First-principles data

PBE gives gamma-cuprous iodide [F$\bar{4}$3m, no. 216] (under 2 GPa) a calculated smallest direct gap of 1.246 eV. Measurements on CuI (zincblende, F-43m) at ambient pressure find a band gap of 3.1 eV. HSE06 predicts that indium monoantimonide-I has a calculated smallest direct gap of 0.285 eV. Measurements on it find a band gap of 0.17 eV (sphalerite, 300 K, direct). HSE03 gives BaZnAsF [P4/nmm, no. 129] a calculated smallest direct gap of 0.868 eV. HSE06 predicts that C40 chromium disilicide (-2.25% (0001) biaxial strain) has a calculated smallest direct gap of 1.692 eV. When unstrained CrSi2 (P6222) is measured, the smallest direct gap is 0.67 eV (optical absorption). HSE06@PBE predicts that Li$_{2}$TaNbO$_{6}$ [P4/m, no. 83] (under 1.5 GPa) has a calculated smallest direct gap of 4.211 eV. LDA gives GaN$_{5}$O$_{14}$ [I$\bar{4}$, no. 82] (under 3 GPa) a calculated smallest direct gap of 1.919 eV. HSE06@PBE gives an isolated sheet of TlI (thallous iodide) (+2% in-plane biaxial strain) a calculated smallest direct gap of 3.447 eV. LDA gives TiO$_{2}$ (titanium(IV) oxide) [P6$_{4}$22, no. 181] (-3% (0001) biaxial strain) a calculated smallest direct gap of 3.537 eV. Measurements on unstrained TiO2 (anatase, I41/amd) find a smallest direct gap of 3.5 eV. HSE06@PBE predicts that beta-trigermanium tetranitride [P6$_{3}$/m, no. 176] ([0001] axis strained uniaxially by +0.8%) has a calculated smallest direct gap of 3.230 eV. GW (G0W0 from PBE) predicts that 3R-copper indium oxide ([0001] axis strained uniaxially by -3%) has a calculated smallest direct gap of 1.776 eV. WC predicts that Ge2CO6 [C2] (+3% shear strain between [010] and [100]) has a calculated smallest direct gap of 3.705 eV. PBE gives baddeleyite-type NbNO [P2$_{1}$/c, no. 14] a calculated smallest direct gap of 1.778 eV. When NbNO (P21/c) is measured, the band gap is 2.1 eV (film).